| formula | space group | case | theory | remark | result | experimental value |
|---|---|---|---|---|---|---|
| Li₂AgAsI₆ | R3̄, #148 | at 6 GPa | B3PW91 | - | calculated direct band gap 3.046 eV | - |
| Bi₂OSe₂ | P4/nmm, #129 | at 2 GPa | vdW-DF-cx | - | calculated direct band gap 0.836 eV | - |
| CAl₄F₆O | R3m, #160 | - | HSEsol | - | calculated direct band gap 3.502 eV; m_h* (harmonic average over directions) 1.010 m_e | - |
| double perovskite Sr₂YNbO₆ | - | at 8 GPa | mBEEF | - | calculated direct band gap 4.018 eV | Sr2YNbO6 (P21/c) at ambient pressure: band gap 3.9 eV (powder, diffuse reflectance) |
| Pb₂CdCl₆ | P3̄1m, #162 | - | RS-DDH | - | calculated direct band gap 4.883 eV | - |
| NaO₂Br | C2/c, #15 | on the lattice of NaO2Cl | DSH | - | calculated direct band gap 4.800 eV | - |
| C20H8S2 | P21/c | at 6 GPa | DSH | - | calculated direct band gap 3.154 eV | - |
| La2AgAs2O | C2/m | on the lattice of La2AgP2O | HSE06 | - | calculated direct band gap 0.608 eV | - |
| PbZrSi₂O₇ | C2, #5 | - | GW (G0W0@HSE06) | - | calculated direct band gap 5.880 eV | - |
| MgTa₂S₄ | Imm2, #44 | at 4 GPa | LDA | doubtful: the gap is so narrow that the bands may be crossed or inverted | calculated direct band gap 0.413 eV | - |
| Ge₂SeTe | - | 2D sheet | LDA | - | calculated direct band gap 0.674 eV | - |
| Rb₂ZnSnTe₄ | I4̄2m, #121 | - | sX-LDA | - | calculated direct band gap 1.531 eV; m_h* (harmonic average over directions) 0.689 m_e | - |
| LuSiO | R3̄m, #166 | +1.12% shear strain between [11-20] and [1-100] | r²SCAN | - | calculated direct band gap 1.272 eV | - |
| Mg2ZrPbO6 | R3 | +2% biaxial strain in the (0001) plane | HSE06 | - | calculated direct band gap 3.938 eV; m_h* (harmonic average over directions) 2.052 m_e; strain energy 9.042 meV/atom; mean biaxial stress (tension positive) 6.366 GPa | - |
| C₁₆H₁₂N₈Se₂ | P1̄, #2 | at 1.5 GPa | SCAN0 | - | calculated direct band gap 3.664 eV | - |
| Sb₂O₃ | P2₁/m, #11 | at 8 GPa | r2SCAN+D4 | - | calculated direct band gap 2.545 eV | Sb2O3 (orthorhombic, Pccn) at ambient pressure: optical gap 3.3 eV |
| In6GaAlN8 | P3m1 | - | PBEsol | - | calculated direct band gap 0.319 eV | - |
| CsSrH3 | Pm-3m | - | PBEsol | - | calculated direct band gap 2.534 eV | - |
| SiC | P6₃/mmc, #194 | - | HSEsol | - | calculated direct band gap 1.798 eV | SiC (3C, F-43m): smallest direct gap 6.0 eV (298 K) |
| Hg₃Be₅S₇Se | P3m1, #156 | - | HSE06 | - | calculated direct band gap 1.329 eV; m_h* (harmonic average over directions) 0.702 m_e | - |
| ScBi₂SeS₃Cl | Cm, #8 | +1.5% biaxial strain in the (001) plane | PBEsol | doubtful: it relaxed to a cell whose proportions differ from the given one's by over 8% | calculated direct band gap 1.750 eV | - |
| ZrSi₂O₆ | C2, #5 | - | r²SCAN | - | calculated direct band gap 6.111 eV | - |
| C₄HN₅ | P2₁/c, #14 | - | optPBE-vdW | - | calculated direct band gap 3.958 eV | - |
| CTe₂ | P4₂/mnm, #136 | at 0.5 GPa | r2SCAN+D3(BJ)-ATM | - | calculated direct band gap 1.561 eV | - |